{"formula": "Mn₃Au₅", "sg": "Cmmm, no. 65", "case": "under 6 GPa pressure", "xc": "r²SCAN", "magnetization M [Bohr magnetons per atom]": 1.64}
{"formula": "RbVBr₃", "sg": "P6₃/mmc, no. 194", "case": "+0.75% [1-100] uniaxial strain", "xc": "PBEsol", "magnetization M [Bohr magnetons per atom]": 0.60}
{"formula": "Fe2BC", "sg": "P-6m2", "case": "on the lattice of Ru2BC", "xc": "r²SCAN", "magnetization M [Bohr magnetons per atom]": 0.97}
{"formula": "Ba3MnSb2O6", "sg": "P-3m1", "case": "at 3 GPa", "xc": "HLE17", "magnetization M [Bohr magnetons per atom]": 0.37}
{"formula": "Ti₅Au₇", "sg": "C2/m, no. 12", "xc": "TM", "magnetization M [Bohr magnetons per atom]": 0.34}
{"formula": "Au₄Mn₂Li₃", "sg": "C2/m, no. 12", "xc": "r²SCAN", "magnetization M [Bohr magnetons per atom]": 0.94}
{"formula": "L10 NiMn", "sg": "P4/mmm, no. 123", "case": "at the lattice parameters of RuMn", "xc": "PBEsol+SOC", "magnetization M [Bohr magnetons per atom]": 0.00}
{"formula": "CsRbMgCrH₆", "sg": "P3m1, no. 156", "case": "↑↓↑↓ spin stacking of (0001) planes", "xc": "PBEsol", "magnetization M [Bohr magnetons per atom]": 0.00}
{"formula": "Mn₃Sn₂", "sg": "Pnma, no. 62", "xc": "mTASK", "magnetization M [Bohr magnetons per atom]": 2.13}
{"formula": "Li2SrCrO4", "sg": "I-42m", "xc": "HSE06", "magnetization M [Bohr magnetons per atom]": 0.25}
{"formula": "Rb₂NiF₄", "sg": "I4/mmm, no. 139", "case": "spiral order, spins rotating in 120° steps", "xc": "AM05", "magnetization M [Bohr magnetons per atom]": 0.00}
{"formula": "HfVBr₆", "sg": "P-31m, no. 162", "case": "spiral order, spins rotating in 120° steps", "xc": "HSE06+D3(BJ)", "magnetization M [Bohr magnetons per atom]": 0.00}
{"formula": "cubic perovskite CsMnCl₃", "case": "(001) biaxial strain, ε = -3%", "xc": "PBEsol", "magnetization M [Bohr magnetons per atom]": 0.00}
{"formula": "CaCu5-type YCo₅", "case": "+2% [11-20] uniaxial strain", "xc": "AM05", "magnetization M [Bohr magnetons per atom]": 1.19, "experiment": "unstrained YCo5 (P6/mmm): saturation moment per atom 1.35 μB"}
{"formula": "melilite Sr₂CoGe₂O₇", "xc": "r²SCAN", "magnetization M [Bohr magnetons per atom]": 0.00, "experiment": "saturation moment per atom 0.285 μB (in a saturating field, in the basal plane, 1.4 K, pulsed-field magnetization)"}
{"formula": "CuMoO₄", "sg": "P4/nbm, no. 125", "xc": "LAK", "magnetization M [Bohr magnetons per atom]": 0.17}
{"formula": "Zr₂CrWN₄", "sg": "C2/m, no. 12", "case": "at the lattice parameters of Zr₂TiWN₄", "xc": "LDA", "magnetization M [Bohr magnetons per atom]": 0.32}
{"formula": "FeSi₂", "sg": "I4/mmm, no. 139", "xc": "TM", "magnetization M [Bohr magnetons per atom]": 0.23}
{"formula": "LuNdO2", "sg": "R-3m", "case": "on the lattice of GdNdO2", "xc": "HSE06", "magnetization M [Bohr magnetons per atom]": 0.88}
{"formula": "TiVO₄", "sg": "I4₁md, no. 109", "case": "-1% [100] uniaxial strain", "xc": "HSE06", "magnetization M [Bohr magnetons per atom]": 0.17}
{"formula": "VIn3O6", "sg": "R3", "case": "spins alternating (0001) planes", "xc": "mBEEF", "magnetization M [Bohr magnetons per atom]": 0.00}
{"formula": "U₂Rh₂Sn", "sg": "P4/mbm, no. 127", "case": "under biaxial strain of +4.5% in the (001) plane, other dimensions fixed", "xc": "PBEsol", "magnetization M [Bohr magnetons per atom]": 0.61}
{"formula": "Ta₂WVS₈", "sg": "P3m1, no. 156", "xc": "mBEEF", "remark": "doubtful", "magnetization M [Bohr magnetons per atom]": 0.08}
{"formula": "Eu₄Sb₂O", "sg": "I4/mmm, no. 139", "xc": "PBEsol", "magnetization M [Bohr magnetons per atom]": 4.00}
{"formula": "SrMnHgGa₂", "sg": "P4/mmm, no. 123", "xc": "PBEsol", "magnetization M [Bohr magnetons per atom]": 0.14}
{"formula": "Cr₂AuSe₄", "sg": "Fd-3m, no. 227", "case": "FM configuration", "xc": "LDA", "magnetization M [Bohr magnetons per atom]": 0.75}
{"formula": "Ba₃NbFe₂S₉", "sg": "P-3m1, no. 164", "xc": "LDA", "magnetization M [Bohr magnetons per atom]": 0.47}
{"formula": "CoNiAg₂", "sg": "P-6m2, no. 187", "xc": "HSE06", "remark": "doubtful: the cell isn't fully relaxed", "magnetization M [Bohr magnetons per atom]": 0.74}
{"formula": "TiMoIrO9", "sg": "P4mm", "xc": "LDA", "magnetization M [Bohr magnetons per atom]": 0.05}
{"formula": "PuGa", "sg": "I4/mmm, no. 139", "case": "+2.25% [110] uniaxial strain", "xc": "PBEsol+SOC", "magnetization M [Bohr magnetons per atom]": 2.49}
{"formula": "Eu₃Sn₂Se₂Te₃", "sg": "C2/m, no. 12", "xc": "PBEsol", "magnetization M [Bohr magnetons per atom]": 2.10}
{"formula": "Fe₂CoNiGe₈", "sg": "Immm, no. 71", "xc": "LDA", "magnetization M [Bohr magnetons per atom]": 0.08}